{"formula": "Ag₂ScNaCl₆", "sg": "R3", "case": "at p = 6 GPa", "xc": "HSE06+BSE", "binding energy of the lowest direct exciton [eV]": 1.116, "energy of the lowest bright exciton [eV]": 3.532, "refractive index at 589 nm with excitons": 2.038}
{"formula": "ScNaS₂", "sg": "P6₃/mmc", "xc": "HSE06+BSE", "binding energy of the lowest direct exciton [eV]": 0.380, "refractive index at 589 nm with excitons": 2.743}
{"formula": "H₂CdF₄", "sg": "C2/m", "case": "in the unit cell of H₂HgF₄", "xc": "HSE06+BSE", "binding energy of the lowest direct exciton [eV]": 1.636, "energy of the lowest bright exciton [eV]": 4.941, "refractive index at 589 nm with excitons": 1.536}
{"formula": "C₃H₁₂TlN", "sg": "R3m", "case": "at p = 3 GPa", "xc": "G0W0+BSE", "binding energy of the lowest direct exciton [eV]": 1.257, "energy of the lowest bright exciton [eV]": 5.315, "refractive index at 589 nm with excitons": 1.835}
{"formula": "BiBr₃", "sg": "R-3", "xc": "HSE06+BSE", "binding energy of the lowest direct exciton [eV]": 0.725, "refractive index at 589 nm with excitons": 2.529}
{"formula": "COTe", "sg": "R3m", "xc": "HSE06+BSE", "binding energy of the lowest direct exciton [eV]": 2.812, "energy of the lowest bright exciton [eV]": 3.289}
{"formula": "HfAg₃F₇", "sg": "R3m", "xc": "HSE06+BSE", "binding energy of the lowest direct exciton [eV]": 1.388, "energy of the lowest bright exciton [eV]": 2.406}
{"formula": "AlInCl₆", "sg": "C2", "case": "uniaxial [100] strain of +1%", "xc": "HSE06+BSE", "binding energy of the lowest direct exciton [eV]": 1.293, "energy of the lowest bright exciton [eV]": 4.266, "onset of strong absorption (10 per μm) [eV]": 4.217, "reflectance at 589 nm [%]": 10.07, "refractive index at 589 nm": 1.930}
{"formula": "CaLiCl₃", "sg": "Cmc2₁", "case": "+2.25% shear deformation between [001] and [010]", "xc": "HSE06+BSE", "binding energy of the lowest direct exciton [eV]": 1.134, "energy of the lowest bright exciton [eV]": 5.996, "refractive index at 589 nm with excitons": 1.884}
{"formula": "tetragonal WBaO₄", "xc": "HSE06+BSE", "binding energy of the lowest direct exciton [eV]": 2.077, "energy of the lowest bright exciton [eV]": 4.644, "refractive index at 589 nm with excitons": 1.919, "measured": "refractive index 1.84"}
{"formula": "H₆SeSBr₂", "sg": "R3m", "case": "(0001) biaxial strain, ε∥ = +1%, ε⊥ = 0", "xc": "HSE06+BSE", "binding energy of the lowest direct exciton [eV]": 0.778, "energy of the lowest bright exciton [eV]": 4.807, "refractive index at 589 nm with excitons": 2.236}
{"formula": "ZnO2", "sg": "Pa-3", "case": "+3% uniaxial strain along [111], other dimensions held", "xc": "HSE06+BSE", "binding energy of the lowest direct exciton [eV]": 1.037, "energy of the lowest bright exciton [eV]": 3.421, "refractive index at 589 nm with excitons": 1.925}